DFT results

At the r2SCAN level, AlBN3Y (#156) shows an atomic volume of 11.3 Å³/atom.
At the AM05 level, AlGa2P3 (#8) shows an atomic volume of 20.6 Å³/atom.
At the r2SCAN level, ordered Sn0.75Si0.25O2 (#65) (pressure: 20 GPa) shows an atomic volume of 10.2 Å³/atom.
According to MACE-MPA-0 (machine-learned potential), ordered Sn0.25Si0.75O2 (#71) (+1.5% (010) biaxial strain) has an atomic volume of 9.4 Å³/atom.
According to PBEsol, Mo3CrN4 (C2/m) has an atomic volume of 9.4 Å³/atom.
According to r2SCAN, brownmillerite Sr2In2O5 (Ima2) has an atomic volume of 15.6 Å³/atom. Measurements on Sr2In2O5 (Ima2) find a volume of 15.46 Å³/atom (diffraction).
At the PET-MAD-S 1.6+D3(BJ) (machine-learned potential) level, ordered Mg2Si0.5Ge0.5 (#123) (-3% axial strain in the [100] direction) shows an atomic volume of 20.5 Å³/atom.
According to PBE+D3(BJ), ordered WS0.25Se1.75 (#156) has an atomic volume of 19.5 Å³/atom.
At the revPBE level, ordered BaTi0.5Hf0.5O3 (#225) shows an atomic volume of 14.2 Å³/atom.
According to AM05, GeSi5 (#51) (pressure: 4.5 GPa) has an atomic volume of 19.6 Å³/atom.
At the PET-OMAD-S+D3(BJ) (machine-learned potential) level, Al2TeSe (P3m1) shows an atomic volume of 25.9 Å³/atom.
According to AM05, C15 CaPt2 (Fd-3m) has an atomic volume of 18.3 Å³/atom.
At the PBE level, Co2NiV (#166) shows an atomic volume of 11.0 Å³/atom.
At the r2SCAN level, Ga2InN3 (#186) (+2% axial strain in the [11-20] direction) shows an atomic volume of 12.9 Å³/atom.
According to PBE, SrRuO3 (I4/mcm) (-2.4% biaxial strain in the (001) plane) has an atomic volume of 12.1 Å³/atom. Experimentally, unstrained SrRuO3 (Pnma) has a volume of 12.08 Å³/atom (diffraction).
According to PBEsol, wurtzite AgBr has an atomic volume of 28.9 Å³/atom. Measurements on AgBr (Fm-3m) find a volume of 24.07 Å³/atom (diffraction).
At the PET-MAD-S 1.6 (machine-learned potential) level, ordered Ga0.5Al0.5P (#115) shows an atomic volume of 20.4 Å³/atom.
According to r2SCAN, Al2Ti (#225) has an atomic volume of 19.8 Å³/atom. In the lab, Al2Ti (Cmmm) shows a volume of 16.09 Å³/atom (diffraction).
According to PET-OMat-S (machine-learned potential), SiC (Pmma) has an atomic volume of 10.8 Å³/atom. Experimentally, SiC (R3m) has a volume of 10.34 Å³/atom (diffraction).
According to MACE-MPA-0 (machine-learned potential), Cd2PI (P3m1) (+2% uniaxial strain along [11-20]) has an atomic volume of 32.8 Å³/atom.
At the PET-MAD-S 1.6 (machine-learned potential) level, InB3P4 (P-43m) shows an atomic volume of 14.9 Å³/atom.
At the MACE-MPA-0 (machine-learned potential) level, Co (Fm-3m) shows an atomic volume of 10.9 Å³/atom. When it is measured, the volume is 11.13 Å³/atom (diffraction).
At the r2SCAN level, Pd (#139) shows an atomic volume of 15.2 Å³/atom. Experimentally, Pd (Fm-3m) has a volume of 14.75 Å³/atom (diffraction).
At the PET-MAD-S 1.6+D3(BJ) (machine-learned potential) level, N2SiZn (#160) shows an atomic volume of 10.3 Å³/atom.
At the MACE-MPA-0 (machine-learned potential) level, ordered Ba0.5Sr0.5PbO3 (#44) shows an atomic volume of 15.9 Å³/atom.
At the PBE level, MnRbTe2 (#119) (+2% (100) biaxial strain) shows an atomic volume of 36.1 Å³/atom.
At the PET-OMat-S+D3(BJ) (machine-learned potential) level, ordered In0.5Ga0.5N (#156) shows an atomic volume of 13.6 Å³/atom.
At the SevenNet-l3i5+D3(BJ) (machine-learned potential) level, BaPbOS (R3m) shows an atomic volume of 24.5 Å³/atom.
According to MACE-MPA-0 (machine-learned potential), ILa2Ni2 (#187) has an atomic volume of 26.7 Å³/atom.
At the r2SCAN+D3(BJ)-ATM level, HfSnO4 (Pmma) (-1.5% biaxial strain in the (100) plane) shows an atomic volume of 19.9 Å³/atom.
At the LDA level, ordered SnS0.125Se0.875 (#6) shows an atomic volume of 25.3 Å³/atom.
At the MEAM (force field) level, L10 CoPt shows an atomic volume of 13.5 Å³/atom. Experimentally, it has a volume of 13.34 Å³/atom (diffraction).